Calculated properties

PBEsol gives GeMgN2 (P3m1) (remark: doubtful: the gap is so narrow that the bands may be inverted) an orientationally averaged effective hole mass (harmonic average) of 0.364 m_e.

PBE predicts that Ga3InN5Y (Imm2) has an orientationally averaged effective hole mass (harmonic average) of 0.542 m_e.

WC gives InP (uniaxial strain ε = -2% along [111]) an orientationally averaged effective hole mass (harmonic average) of 0.114 m_e. When unstrained InP (F-43m) is measured, the hole mass is 0.6 m_e (298 K, density-of-states).

PBEsol gives InN4Sc2Y (I4/mmm) (uniaxial strain ε = -1.6% along [110]) (remark: doubtful) an orientationally averaged effective hole mass (harmonic average) of 0.420 m_e.

PBE predicts that As8Ge3K4Na4Si (C2) ((001) plane strained biaxially by -1.2%) has an orientationally averaged effective hole mass (harmonic average) of 1.340 m_e, an E_strained − E_unstrained of 0.953 meV per atom and an average in-plane stress (tensile positive) of -0.409 GPa.

PBEsol gives orthorhombic Br3CsPb an orientationally averaged effective hole mass (harmonic average) of 1.439 m_e. Experiment gives it a hole mass of 0.26 m_e (angle-resolved photoelectron spectroscopy).

LDA gives ordered MoSe1.5Te0.5 (P3m1) (under biaxial strain of +1% in the (0001) plane, other dimensions fixed) an orientationally averaged effective hole mass (harmonic average) of 0.947 m_e.

r2SCAN predicts that InAl2B2N5 (R3m) has an orientationally averaged effective hole mass (harmonic average) of 0.728 m_e.

TPSS gives Mg3ZnTe4 (P-43m) (+1% biaxial strain in the (111) plane) an orientationally averaged effective hole mass (harmonic average) of 0.372 m_e, an E_strained − E_unstrained of 0.877 meV per atom and an average in-plane stress (tensile positive) of 0.672 GPa.

PBEsol gives B2S2Te (I4_1md) (under 4.5 GPa) an orientationally averaged effective hole mass (harmonic average) of 0.406 m_e.

PBEsol predicts that Pb3Zr2S7 (I4/mmm) (remark: doubtful: the gap is so narrow that the bands may be inverted) has an orientationally averaged effective hole mass (harmonic average) of 0.875 m_e.

PBE predicts that Ba3O9Sn2Zr (Cmmm) ((001) plane strained biaxially by -0.75%) (remark: doubtful) has an orientationally averaged effective hole mass (harmonic average) of 1.112 m_e.

PBE gives Mg2SnSiN4 (C2) (at 4 GPa) (remark: doubtful) an orientationally averaged effective hole mass (harmonic average) of 4.045 m_e.

PBE gives MgS6Zn5 (Pmm2) an orientationally averaged effective hole mass (harmonic average) of 0.398 m_e.

MS2 gives SiGe (C2/c) (at 2 GPa) an orientationally averaged effective hole mass (harmonic average) of 0.197 m_e.

PBEsol predicts that InGaAl2O6 (Cm) (+1.5% biaxial strain in the (010) plane) (remark: doubtful) has an orientationally averaged effective hole mass (harmonic average) of 3.443 m_e.